## Rh2CuAl (P2/m)
OFR2 results
atomic volume: 13 Å³ per atom

## Ag-Sn compound Ag3Sn (No. 194)
optB88-vdW results
atomic volume: 20 Å³ per atom
experiment: Ag3Sn (Pmmn): volume = 18.49 Å³/atom (diffraction)

## MnNiTe2O8 (No. 164)
r²SCAN results
atomic volume: 13 Å³ per atom

## Pt-Cd-In compound PtCdIn (No. 129)
r²SCAN results
atomic volume: 22 Å³ per atom

## ruthenium platinum nickel silicide RuPtNi4Si6 (No. 25)
GGA-PBEsol results
atomic volume: 12 Å³ per atom

## Li2HgSnS2Te2 (No. 1)
r²SCAN results
atomic volume: 28 Å³ per atom

## magnesium cadmium tin selenide MgCd2SnSe4 (No. 44)
r²SCAN+rVV10 results
atomic volume: 28 Å³ per atom

## Co-Au-Sn-In compound CoAu2SnIn (No. 156), spin polarisation off
GGA-PBEsol results
atomic volume: 19 Å³ per atom

## copper chromium telluride CuCrTe2 (No. 166)
SevenNet-0 (machine-learned potential) results
atomic volume: 27 Å³ per atom

## Pd-Ag compound Pd5Ag (No. 12), (001) plane strained biaxially by +2%
r²SCAN+D3(BJ)-ATM results
atomic volume: 15 Å³ per atom

## marcasite-type RuN2
GGA-PBEsol results
atomic volume: 9 Å³ per atom

## LiScZrCoCu2Al3 (No. 6)
r²SCAN results
atomic volume: 16 Å³ per atom

## potassium thallium zinc phosphide KTlZn2P2 (No. 164)
PET-OMat-S (machine-learned potential) results
atomic volume: 25 Å³ per atom

## C18H4Cl4N4S4 (No. 2), at 2 GPa
r²SCAN+D3(BJ) results
atomic volume: 12 Å³ per atom
experiment: C18H4Cl4N4S4 (P-1) at ambient pressure: volume = 13.47 Å³/atom (93 K, diffraction)

## Sc-Mn-Pb compound ScMnPb (No. 129)
DFT-LDA results
atomic volume: 19 Å³ per atom

## W-Ni compound WNi7 (No. 225)
SevenNet-0 (machine-learned potential) results
atomic volume: 12 Å³ per atom

## tin tungsten oxide SnW2O8 (No. 164)
HSE06+D3 results
atomic volume: 16 Å³ per atom

## potassium barium platinum oxide K2BaPtO4 (No. 119)
r²SCAN results
atomic volume: 17 Å³ per atom

## YCo3Ni2 (P6/mmm), spins parallel
GGA-PBEsol results
atomic volume: 13 Å³ per atom

## FeNi9Cu2 (P4/mmm)
EAM (force field) results
atomic volume: 11 Å³ per atom

## cesium silver copper bromide Cs2AgCuBr6 (No. 139), (001) plane strained biaxially by +2%
PET-MAD-S 1.6+D3(BJ) (machine-learned potential) results
atomic volume: 32 Å³ per atom

## orpiment (As2S3), -2.4% uniaxial deformation along [001]
r²SCAN+D3(BJ) results
atomic volume: 23 Å³ per atom
experiment: unstrained As2S3 (P21/c): volume = 23.14 Å³/atom (diffraction)

## strontium copper oxide SrCu2O3 (No. 59), (010) plane strained biaxially by -0.8%
GGA-PBEsol results
atomic volume: 13 Å³ per atom

## Mg2PdAl (P4/mmm), -1.2% uniaxial strain along [100]
DFT-LDA results
atomic volume: 16 Å³ per atom